{"compound": "rhombohedral ordered CdS0.2Te0.8", "space_group": "R3m, rhombohedral", "method": "GGA-PBEsol", "computed E_g^dir [eV]": 0.173}
{"compound": "trigonal selenium (Se)", "space_group": "P3_121, trigonal", "system": "-0.8% (0001) biaxial strain", "method": "r2SCAN+D3(BJ)", "remark": "doubtful: it relaxed to a cell whose proportions differ from the given one's by over 8%", "computed E_g^dir [eV]": 1.197, "lab value": "unstrained Se (P3221): smallest direct gap 1.95 eV (at an unstated temperature)"}